Calculated properties

ordered Sn0.5Ge0.5C7 (space group P-4m2), (001)-plane biaxial strain: +1%, cell clamped out of plane
functional: RPBE+D3
elastic strain energy: 3.148 meV atom⁻¹
mean in-plane stress σ∥ (positive = tensile): 6.824 GPa

LaO6Sc2Y (space group P-6m2), under uniaxial strain of +3% in the [1-100] direction
functional: PBE
cell volume per atom: 14.7 Å³ per atom

NbReS3Se, two-dimensional (2D) nanosheet
functional: r²SCAN
remark: doubtful
electron affinity (EA): 4.73 eV

FeCr2S4 (space group Fd-3m), +1.2% uniaxial strain along [110]
functional: HSE06
largest on-site spin moment: 3.243 Bohr magnetons
experimental value: unstrained FeCr2S4 (Fd-3m): ordered moment = 4.2 μB (powder, for Fe, neutron diffraction)

ordered In0.5Al0.5BP2 (space group Amm2), under uniaxial strain of +1% in the [001] direction
functional: PET-MAD-S 1.6+D3(BJ) (machine-learned potential)
minimum optical phonon frequency ω_min at the Γ point (imaginary modes negative): 68.53 cm⁻¹

ordered Hg0.5Zn0.5S (space group Cm)
functional: PBE
formation energy per atom: -0.46 eV per atom

RhCu3 (space group Cmmm), -0.75% biaxial strain in the (001) plane
functional: PBEsol
d_max from Rh to its first coordination shell: 2.611 Å
out-of-plane strain ε⊥ for the (001) orientation: 0.782 %

rock-salt SSr (space group Fm-3m)
functional: r²SCAN
cell volume per atom: 27.7 Å³ per atom
experimental value: volume = 27.27 Å³/atom (diffraction)

ZnC2Se2 (space group Pc)
functional: PBEsol
formation energy per atom: 0.82 eV per atom

Na2BaNBr (space group P4/mmm), +3% biaxial strain in the (110) plane, other dimensions held
functional: PBEsol
mean NN distance: 2.689 Å
shortest Ba–neighbor distance in the first coordination shell: 2.775 Å
d_max from Ba to its first coordination shell: 2.775 Å

Co3Ru2Ta (space group P3m1)
functional: MACE-MPA-0 (machine-learned potential)
formation energy per atom: 0.17 eV per atom

InS (space group I4/mcm), under uniaxial strain of +0.75% in the [001] direction
functional: SevenNet-0 (machine-learned potential)
elastic strain energy: 0.267 meV atom⁻¹
longitudinal stress in uniaxial tension (+) or compression (−): 0.444 GPa

CaO6Sc2Zr (space group I-42m)
functional: PBEsol
mh* (harmonic average over directions): 1.071 mₑ

GeO3Zn (space group C2/c), under uniaxial strain of +3.6% in the [001] direction
functional: PET-OMat-S (machine-learned potential)
elastic strain energy: 2.693 meV atom⁻¹
longitudinal stress in uniaxial tension (+) or compression (−): 0.451 GPa

ordered CoGe0.25Si0.75 (space group R3)
functional: LDA
cell volume per atom: 10.7 Å³ per atom

Co3Pd3In2Sn2 (space group Pmm2), on the lattice of Co3Pd3In2Bi2
functional: PBE+rVV10L
magnetic moment: 0.30 μB/atom